[DFT-HSE06] In2GaNAs2 [I-4m2, tetragonal]: calculated band gap = 0.00 eV
[HISS] CoSiSO2 [Pmc21, orthorhombic], 4 GPa: net magnetic moment μ = 0.20 μB/atom
[DFT-r2SCAN] CoB [Pnma], -0.8% biaxial strain in the (001) plane: lattice parameter a = 5.073 Å, b-axis length = 3.020 Å, cell length c = 3.908 Å, D_calc = 7.738 g cm⁻³, ⟨dNN⟩ = 1.945 Å, d_min(B–first shell) = 1.829 Å; vs expt.: CoB (Pnma): a = 5.243, b = 3.037, c = 3.948 Å (diffraction, on the paper's own axes); unstrained CoB (orthorhombic, Pnma): density 7.25 g/cm³
[DFT-PBEsol] ScGaAlN3 [I4mm, tetragonal], 4 GPa: calculated band gap = 0.70 eV
[DFT-r2SCAN] In3BAs3Sb [Pm, monoclinic]: volume per atom = 26.0 Å³/atom
[DFT-PBEsol] LaPdIn2Si [Imm2]: compression modulus = 88 GPa
[DFT-r2SCAN] ScZrN [P3m1]: formation enthalpy = -1.36 eV per atom
[DFT-PBEsol] LaAu2In2 [I4/mmm, tetragonal]: DOS within ~0.2 eV of EF = 0.528 states/eV per atom, shear modulus (VRH average) = 23.05 GPa, modulus of elasticity (Hill average) = 63.78 GPa, single-crystal elastic constant C11 = 107.7 GPa, single-crystal elastic constant C12 = 76.86 GPa, single-crystal elastic constant C13 = 81.78 GPa
[BLYP] Ti2BN [Cmcm, orthorhombic], [100], [010] shear strain component = +1.5%: DOS within ~0.2 eV of EF = 0.373 states/eV per atom
[DFT-r2SCAN] K2CdSiSe4 [I-42m, tetragonal]: mh* (harmonic average over directions) = 1.278 m₀
[DFT-PBEsol] ZrSc7Bi4 [I-42m, tetragonal]: calculated band gap = 0.00 eV
[rVV10] ZrGe2S2Se4 [C2, monoclinic]: formation enthalpy = -0.50 eV per atom